Computed values

| compound | symmetry | case | measured | functional | remark | result |
|---|---|---|---|---|---|---|
| Mn2Fe2CoNi | P4mm, No. 99 | 2 + 2 superlattice | - | DFT-PBEsol | - | near-Fermi-level density of states (DOS, window half-width ≈ 0.4 eV) 1.219 states/eV per atom; spin polarization ratio near the Fermi energy 1.97 %; largest atomic spin magnetic moment 3.043 μ_B |
| ScTaO4 | Cmmm, No. 65 | - | - | DFT-HSE06 | - | computed bandgap energy 4.04 eV |
| Mg3S2Se | R3, No. 146 | - | - | PET-MAD-S 1.6 (machine-learned potential) | - | E_form -1.61 eV atom⁻¹ |
| PtSSe | - | sheet, two layers, turned 180°, Se over Se | - | DFT-r2SCAN | doubtful | electron affinity (EA) 5.29 eV |
| CoNiCu2 | P2/m, No. 10 | 1 + 1 superlattice | - | DFT-PBE | - | E_form 0.05 eV atom⁻¹ |
| GdPtBi | F-43m | - | ordered moment = 7.6 μB (half-Heusler (MgAgAs type), for Gd, 0 K, neutron powder diffraction) | DFT-r2SCAN | - | largest atomic spin magnetic moment 6.818 μ_B |
| RuRhCoNi | Pm | 1 + 1 superlattice | - | DFT-PBE | doubtful: it includes the strain energy of another functional's geometry | E_form 0.12 eV atom⁻¹ |
| NaLiZn3Te4 | F-43m, No. 216 | 2 + 2 superlattice | - | PBEsol+D3(BJ) | - | computed bandgap energy 1.28 eV |